RbNbO3 (space group R3m) | r2SCAN+rVV10 | atomic volume: 13.5 A^3/atom; vs measured: RbNbO3 (P-1): volume = 17.27 Å³/atom (diffraction)
Ca2PtRhO6 (space group C2/m, #12) | r2SCAN | atomic volume: 11.2 A^3/atom
InGaAl2Sb4 (space group I-4, #82) | r2SCAN | magnetization M: 0.00 μB per atom
LuCl3 (space group C2/m) | r2SCAN | ρ: 3.86 g/cm3 | formation energy ΔEcp relative to the most competing phases: -1145 meV atom⁻¹ | cohesive energy: 4.62 eV/atom; vs measured: density = 3.98 g/cm³ (monoclinic, 298 K, X-ray density)
Na2AuF5 (space group Immm, #71) | r2SCAN | ρ: 5.00 g/cm3 | cohesive energy: 3.34 eV/atom
CeCrFeB6 (space group Imm2, #44), spin polarisation off | r2SCAN | ΔHf: -0.53 eV/atom
LiCoMnO4 (space group Imma) | r2SCAN | largest atom-resolved magnetic moment: 2.54 Bohr magnetons | μ0M: 0.00 T | energy change from FM to the most stable non-FM ordering: -2 meV per magnetic atom
CaMn2O4 (space group C222_1, #20) | r2SCAN+U+rVV10 | ΔHf: -2.45 eV/atom
calcite-type MgCO3 | HSE06 | calculated smallest direct gap: 7.68 eV
In4AsP3 (space group I-42m), gap: G0W0, wavelength: 589, thickness: 500 | G0W0 from r2SCAN | calculated G0W0 band gap to which the spectrum is shifted: 1.10 eV
Ac2CoMnO6 (space group Fm-3m) | r2SCAN+U | atomic volume: 12.2 A^3/atom
LiVSi2O6 (space group C2/c, #15) | PBE | ρ: 3.27 g/cm3 | formation energy ΔEcp relative to the most competing phases: 41 meV atom⁻¹ | cohesive energy: 6.03 eV/atom
KCo2O4 (space group P2_1/m, #11) | r2SCAN+rVV10 | bulk modulus: 104 GPa
U2WC3 (space group R-3m, #166) | r2SCAN | ΔHf: -0.26 eV/atom
CsKCdO2 (space group C2/c) | r2SCAN | magnetization M: 0.00 μB per atom
TiSbTe2 (space group P-3m1, #164), element: Sb | r2SCAN+rVV10 | electric field gradient Vzz at the Sb site: -3.97 10²¹ V/m² | asymmetry parameter of the electric field gradient at the antimony site: 0.00 | ¹²¹Sb QCC: 52.10 MHz | highest zero-field quadrupole resonance frequency of antimony-121: 15.6 MHz